Calculated properties

At the optB88-vdW level, CsCdYF6 (P312) shows a volume per atom of 21.3 A^3/atom. According to DFT-r2SCAN, ordered Cd₀.₂₅Zn₀.₇₅Se (P-4m2, no. 115) (+1.5% biaxial strain in the (110) plane) has a softest optical mode frequency at q = 0 (negative if unstable) of 44.79 cm^-1. When Sn2Rh (C16, I4/mcm) is measured, the band gap is 0 eV (a metal, no gap). At the DFT-HSE06 level, Sn₂Rh (Fm-3m, no. 225) shows a calculated band-gap energy of 0.00 eV. At the DFT-PBEsol level, AlHf₄C₂Se (P-6m2, no. 187) shows a bulk resistivity at room temperature of 16.6 μΩ-cm. At the DFT-r2SCAN level, ordered InAs₀.₄Sb₀.₆ (R-3m, no. 166) (remark: without LO-TO splitting) shows a highest phonon wavenumber at q = 0 (without LO–TO splitting) of 129 cm^-1. At the DFT-r2SCAN level, BaZn3Si (I4mm) shows a (ρλ)_c of 17.94 10⁻¹⁶ Ω m². At the vdW-DF-cx level, Ni₂Mn₂Ba₂Sb₃As (C2, no. 5) shows an electronic DOS in a window of about ±0.4 eV centered on the Fermi energy of 0.675 states/eV per atom, an electron spin polarization in an energy window around E_F of -2.05 % and a largest atomic spin magnetic moment of 3.122 μB. In the lab, P (Cmce) shows an exciton binding of 0.0097 eV (at 12 K, by infrared magneto-reflection, on a single crystal). In the lab, P (yellow, I-43m) shows a refractive index of 2.1442 (at 589 nm, 298 K). At the HSE06+BSE level, P (phosphorus) (R-3m, no. 166) shows a binding energy E_b of the lowest-energy direct exciton of 0.730 eV, an energy of the lowest optically active exciton of 3.603 eV and a refractive index at 589 nm including excitonic effects of 2.392.